Calculated properties

Experimentally, LaNbO4 (C2/c) has an optical gap of 4.35 eV (from a fit that allows for excitons, at an unstated temperature, by diffuse reflectance, on a powder). According to HSE06, lanthanum niobate in #14 has a calculated band-gap energy of 4.93 eV.

At the the study of doping limits (r²SCAN+rVV10, against HSE06's band edges) level, Bi2OS2 in #129 shows an upper limit of the Fermi level under n-type doping, measured down from the CBM of -0.06 eV and a p-type doping limit above the VBM of 0.48 eV.

According to r2SCAN, the Sc6FeSb2 (10-10) surface in #189 has a r2SCAN energy change on adsorption of H2 without dissociation of -0.20 eV.

At the PBEsol level, Ti3SnN2 in #194 shows a calculated band-gap energy of 0.00 eV.

According to r2SCAN, the post-perovskite calcium iridate (023) surface has a surface energy γ of 1.53 J m-2.

At the r2SCAN level, BaAlBO4 in P21/c shows a bulk elastic modulus of 56 GPa.

At the r²SCAN+rVV10 level, Sc6SbSe5 in #12 shows an elongation of the Wulff polyhedron of 1, a flatness of the Wulff polyhedron of 1.096, an area-weighted mean surface energy from the Wulff construction of 0.66 J m-2, a nanoparticle formation energy (size 5 nm) of -1.580 eV per atom and a Wadell sphericity of the Wulff polyhedron of 0.81.

According to r²SCAN+rVV10, TiSnO4 in Cmmm has a ΔH_f of -2.65 eV per atom.

At the r2SCAN level, the HfZr3 (0001) surface in #194 (remark: on (0001), with the saddle 0.72 eV below the gas) shows a dissociative adsorption barrier of gas-phase H2O (r2SCAN) of 0.00 eV.

According to a hydrogen-like model (on r²SCAN's band mass), P substituting for Ge (PGe) in Zn2SnGeAs4 in #82 (remark: a hydrogen-like estimate) has a HSE06 donor charge transition level below the conduction band minimum of 0.00 eV and a deepest defect transition level measured from the nearer of the VBM and CBM (HSE06) of 0.00 eV.

According to r²SCAN+rVV10, ZnGa4As4S in #160 has a flatness of the Wulff polyhedron of 1.

According to r²SCAN, Reuss's bound at 300 K, Hf4CO in P21/c has a bulk modulus in the Reuss approximation at T = 300 K from the r2SCAN meta-GGA of 175.2 GPa.

At the r2SCAN level, Tb6Ni2Ga in #71 shows a mass per unit volume of 8.57 g/cm3, an energy relative to the most stable decomposition products of 6 meV atom⁻¹ and a N(E_F) of 0.83 per eV per atom.

At the r2SCAN level, Sc12C5N in C2/m shows a ΔH_f of -0.71 eV per atom.

At the r2SCAN level, W4Mo3 in #139 shows a net spin moment of 0.00 μ_B/atom.

According to the study of doping limits (r²SCAN+rVV10, against HSE06's band edges), RbLuZnSe3 in #63 has an upper limit of the Fermi level under n-type doping, measured down from the CBM of 0.68 eV and a p-type doping limit above the VBM of -0.21 eV.